AcSrO2I [#107]
functional: DFT (r2SCAN)
lattice constant a: 4.307 Å
lattice constant c: 13.92 Å

NbTa2N3 [#174], Hf replacing Ta (3-fold site), 1 in 12
functional: DFT (r2SCAN)
lattice constant a: 5.221 Å
lattice constant c: 2.919 Å
mean distance from the doped site to its 3 nearest neighbours: 2.080 Å
change in volume per atom: 0.353 %

Hf6CN5 [#148], As replacing N (site 1 of 3), 1 in 20
functional: DFT (r2SCAN)
lattice constant a: 5.522 Å
lattice constant c: 16.50 Å
mean distance from the doped site to its 6 nearest neighbours: 2.491 Å
change in volume per atom: 2.870 %

Co5MnTi4 [#123]
functional: DFT-PBEsol
lattice constant a: 2.935 Å
lattice constant c: 14.44 Å
density: 7.225 g/cm³
mean distance to the nearest neighbour: 2.521 Å
shortest distance between two atoms: 2.496 Å

Ga3B3NAs5 [P2]
functional: DFT (r2SCAN)
lattice constant a: 5.012 Å
lattice constant b: 5.202 Å
lattice constant c: 7.760 Å

GaNi4Sc [#216], Co replacing Ni, 1 in 16
functional: DFT (r2SCAN)
lattice constant a: 6.699 Å
mean distance from the doped site to its 6 nearest neighbours: 2.356 Å
change in volume per atom: -0.150 %

La4NS3Cl3 [P63mc], P substituting for N, 1 in 4
functional: DFT (r2SCAN)
lattice constant a: 9.569 Å
lattice constant c: 7.093 Å
mean distance from the doped site to its 4 nearest neighbours: 2.644 Å
change in volume per atom: 3.314 %

δ-lithium aluminum oxide, Hg replacing Al, 1 in 10
functional: hybrid DFT (HSE06)
lattice constant a: 3.942 Å
lattice constant c: 8.445 Å
mean distance from the doped site to its 6 nearest neighbours: 2.174 Å
change in volume per atom: 5.830 %

Ru2Ca2O7 [#74], Ir replacing Ru (site 1 of 2), 1 in 8
functional: DFT-PBEsol
lattice constant a: 7.111 Å
lattice constant b: 10.04 Å
lattice constant c: 7.360 Å
mean distance from the doped site to its 6 nearest neighbours: 1.939 Å
change in volume per atom: 0.284 %

Sr2Bi2O5 [Pnma]
functional: DFT (r2SCAN)
lattice constant a: 14.39 Å
lattice constant b: 6.185 Å
lattice constant c: 7.670 Å
experimental value: a = 14.293, b = 6.172, c = 7.651 Å (XRD, on the paper's own axes)

GeSiC [#8], B replacing C (site 1 of 2), 1 in 12
functional: DFT (r2SCAN)
lattice constant a: 11.43 Å
lattice constant b: 3.333 Å
lattice constant c: 4.971 Å
mean distance from the doped site to its nearest neighbour: 1.617 Å
change in volume per atom: 0.393 %

NiIr4 [#12], Cu replacing Ir, 1 in 24
functional: DFT-PBEsol
lattice constant a: 8.434 Å
lattice constant b: 3.759 Å
lattice constant c: 5.958 Å
mean distance from the doped site to its 12 nearest neighbours: 2.658 Å
change in volume per atom: -0.555 %

pyrite-type palladium diselenide, Re replacing Pd, 1 in 8
functional: DFT (r2SCAN)
lattice constant a: 6.205 Å
mean distance from the doped site to its 6 nearest neighbours: 2.490 Å
change in volume per atom: -1.506 %

Fr2NiO2 [I4/mmm], Cl substituting for O, 1 in 10
functional: DFT (r2SCAN)
lattice constant a: 4.544 Å
lattice constant c: 14.07 Å
mean distance from the doped site to its nearest neighbour: 2.122 Å
change in volume per atom: 3.973 %

CoCaS2 [#59]
functional: DFT (r2SCAN)
lattice constant a: 3.866 Å
lattice constant b: 4.296 Å
lattice constant c: 8.651 Å
density: 3.771 g/cm³
mean distance to the nearest neighbour: 2.378 Å
mean distance from Co to its 5 nearest neighbours: 2.221 Å

Mo4S5Se2Te [#156], As replacing S (site 3 of 5), 1 in 15
functional: r²SCAN+D3(BJ)
lattice constant a: 3.258 Å
lattice constant c: 25.14 Å
mean distance from the doped site to its 3 nearest neighbours: 2.538 Å
change in volume per atom: -0.316 %

lead diselenide [#140], C replacing Se, 25% C
functional: DFT (r2SCAN)
lattice constant a: 6.251 Å
lattice constant c: 8.364 Å
mean distance from the doped site to its nearest neighbour: 1.793 Å
change in volume per atom: -0.209 %

Sn3Ge3Si2 [Pm], Al substituting for Sn (next to 3 Ge and 1 Sn), 1 in 12
functional: DFT (r2SCAN)
lattice constant a: 7.286 Å
lattice constant b: 4.176 Å
lattice constant c: 7.278 Å
mean distance from the doped site to its 4 nearest neighbours: 2.532 Å
change in volume per atom: -1.326 %

Nb3W5Mo8 [Cmmm]
functional: DFT (r2SCAN)
lattice constant a: 3.178 Å
lattice constant b: 4.504 Å
lattice constant c: 36.00 Å

BiLa2O2 [#139], Li replacing Bi, 1 in 5
functional: DFT (r2SCAN)
lattice constant a: 4.117 Å
lattice constant c: 13.97 Å
mean distance from the doped site to its 20 nearest neighbours: 3.861 Å
change in volume per atom: 0.085 %

SnSc2N, (11-20) film, about 10 Å thick (on the ordered crystal's own axes)
functional: DFT-PBEsol
lattice constant a: 5.652 Å
lattice constant b: 7.431 Å
mean distance to the nearest neighbour: 2.345 Å
height between the outermost atoms: 8.262 Å

Ga3In4P3As4 [#8], Sn replacing In (next to 3 As and 1 P), 1 in 12
functional: DFT (r2SCAN)
lattice constant a: 7.165 Å
lattice constant b: 4.145 Å
lattice constant c: 23.75 Å
mean distance from the doped site to its 4 nearest neighbours: 2.596 Å
change in volume per atom: 0.873 %

ordered Ti5Ge1.5Si1.5 [#38]
functional: DFT (r2SCAN)
lattice constant a: 5.155 Å
lattice constant b: 12.98 Å
lattice constant c: 7.497 Å

BaCaZnS3 [Cmcm], Ga substituting for Zn, 1 in 6
functional: DFT (r2SCAN)
lattice constant a: 4.138 Å
lattice constant b: 13.57 Å
lattice constant c: 10.60 Å
mean distance from the doped site to its 4 nearest neighbours: 2.416 Å
change in volume per atom: 0.649 %

Al2Ga2AsSb3 [#6], S replacing As (next to 1 Al and 3 Ga), 1 in 4
functional: DFT (r2SCAN)
lattice constant a: 8.601 Å
lattice constant b: 4.306 Å
lattice constant c: 11.91 Å
mean distance from the doped site to its 4 nearest neighbours: 2.515 Å
change in volume per atom: 0.096 %

anti-CdI2-type Ti2O [P-3m1], Bi substituting for Ti, 1 in 18
functional: DFT (r2SCAN)
lattice constant a: 2.966 Å
lattice constant c: 4.983 Å
mean distance from the doped site to its 3 nearest neighbours: 2.639 Å
change in volume per atom: 3.963 %

PdNiIn2Bi [P3m1]
functional: DFT (r2SCAN)
lattice constant a: 4.481 Å
lattice constant c: 5.921 Å

pyrochlore indium germanate, Zr replacing In, 1 in 8
functional: DFT (r2SCAN)
lattice constant a: 9.774 Å
mean distance from the doped site to its 2 nearest neighbours: 2.104 Å
change in volume per atom: 1.066 %

VMgO3 [#63], Zn replacing vanadium, 12.5% Zn
functional: DFT (r2SCAN)
lattice constant a: 5.238 Å
lattice constant b: 10.11 Å
lattice constant c: 5.207 Å
mean distance from the doped site to its nearest neighbour: 1.768 Å
change in volume per atom: -0.600 %

Sn6SiGe7 [#160], Pb replacing Sn (site 3 of 6), 5.56% Pb
functional: DFT (r2SCAN)
lattice constant a: 4.283 Å
lattice constant c: 73.80 Å
mean distance from the doped site to its 4 nearest neighbours: 2.745 Å
change in volume per atom: 0.505 %

SnCoRhTi [#216], Zn replacing Sn, 1 in 8
functional: DFT (r2SCAN)
remark: not the ground state
lattice constant a: 6.185 Å
mean distance from the doped site to its 8 nearest neighbours: 2.627 Å
change in volume per atom: -1.475 %

Pb8S5SeTe2 [P2/m]
functional: DFT (r2SCAN)
lattice constant a: 7.526 Å
lattice constant b: 4.346 Å
lattice constant c: 14.39 Å